Simulation summary

Crystal  Symmetry  Case  Theory  Remark  Result  lab value
SrNbO3  Cmcm  at a pressure of 5 GPa  r2SCAN meta-GGA  -  density of states N(E) averaged over approximately EF ± 0.2 eV 0.280 states/eV per atom; relative enthalpy ΔH vs. the Pm-3m polymorph 112.0 meV per atom  -
HfSnTe2Se2  C2  +1.5% axial strain along [100] at fixed cross-section  GLLB-SC  doubtful  hole effective mass (harmonic mean over directions) 0.770 m_e  -
Sm2V2Ni3Ge3  Ibam  -  DFT (PBE)  -  cell parameter a 9.380 Å; lattice parameter b 12.18 Å; c-axis lattice parameter 6.027 Å  -
B2 RhAl  -  -  MACE-MPA-0 (machine-learned potential)  without LO-TO splitting  ω_max(Γ) 262 cm⁻¹  -
LuGaAl2S6  R3  -  r2SCAN+rVV10  doubtful  electron effective mass 0.34 m_e  -
ordered InSe0.75S0.25  P3m1  -  PET-MAD-S 1.6+D3(BJ) (machine-learned potential)  -  cell volume per atom 28.6 Å³/atom  -
ordered Hf0.5Ti0.5TaSi2  Pmmm  at a pressure of 10 GPa  DFT (PBEsol)  -  cell parameter a 3.552 Å; lattice parameter b 4.428 Å; c-axis lattice parameter 7.449 Å; calculated density 9.931 g/cm3; mean nearest-neighbour distance 2.554 Å  -
TaAs  I41md  +1.5% biaxial strain in the (110) plane  DFT (PBEsol)  -  lowest Γ-point phonon frequency excluding acoustic modes (imaginary reported as negative) 117.9 cm⁻¹  -
HfSSe  Pm  biaxially strained by -1% in the (001) plane  PBE0@PBE  doubtful: the smearing may have much effect on the result  calculated energy gap 1.53 eV  -
NbMoCo6  P-6m2  ε_[11-20] = -3.6%, uniaxial  PET-OMat-S (machine-learned potential)  -  ΔE vs. the undeformed cell 16.24 meV per atom; uniaxial stress (+ tensile, − compressive) -12.84 GPa  -
InAl2NSb2  I-4m2  -  DFT-LDA  -  density of states N(E) averaged over approximately EF ± 0.2 eV 0.271 states/eV per atom; c11 52.98 GPa; c12 113.8 GPa; c13 57.65 GPa; c33 70.00 GPa; c44 21.40 GPa  -
GeSi11  Pmm2  +3% uniaxial strain along [010]  optB88-vdW  -  electron effective mass 0.30 m_e  -
Ga2BP3  Imm2  -  GLLB-SC  -  calculated energy gap 1.42 eV  -
cubic GaN  -  biaxially strained by +3% in the (001) plane  Stillinger-Weber (force field)  -  cell volume per atom 11.8 Å³/atom  unstrained GaN (P63mc): volume = 11.52 Å³/atom (diffraction)
Mg4TeO7  F-43m  -  PBE0@PBE  -  calculated lowest direct band-gap energy E_dir 3.158 eV  -
SnHfO4  Cmmm  -  rev-vdW-DF2  -  cell volume per atom 12.6 Å³/atom  -
CdTe  -  -  r2SCAN+D4  -  incompressibility 42 GPa  bulk modulus = 42 GPa (zincblende, powder, high-pressure XRD)
ordered Mg0.5Hg1.5GeSe4  C2  (001) biaxial strain, ε∥ = +1.6%, ε⊥ = 0  DFT (PBE)  -  mean nearest-neighbour distance 2.500 Å; shortest Mg–X distance (X in the first shell) 2.635 Å; longest Mg bond length in the first coordination shell 2.639 Å  -
AgNiAsBr  R3m  -  DFT (PBEsol)  -  density of states N(E) averaged over approximately EF ± 0.2 eV 0.659 states/eV per atom; average vF 3.286 10⁵ m/s  -
SrPdCdCu  F-43m  -  SevenNet-0 (machine-learned potential)  -  c11 77.57 GPa; c12 53.16 GPa; c44 -184.3 GPa  -
Fe2Pt3Pd3  P4mm  -  TPSS  -  density of states N(E) averaged over approximately EF ± 0.2 eV 0.937 states/eV per atom; spin polarisation of the electronic states near the Fermi level -39.07 %; highest spin magnetic moment among all atomic sites 3.250 Bohr magnetons  -
Mo2NbCN2  P3m1  -  PET-OMAD-S (machine-learned potential)  -  heat of formation -0.64 eV atom⁻¹  -
ordered In0.75Al0.25P0.75Sb0.25  Amm2  -  r2SCAN meta-GGA  -  incompressibility 64 GPa  -
AlNbO4  P21  -  HSE06 hybrid DFT  -  calculated lowest direct band-gap energy E_dir 4.214 eV  -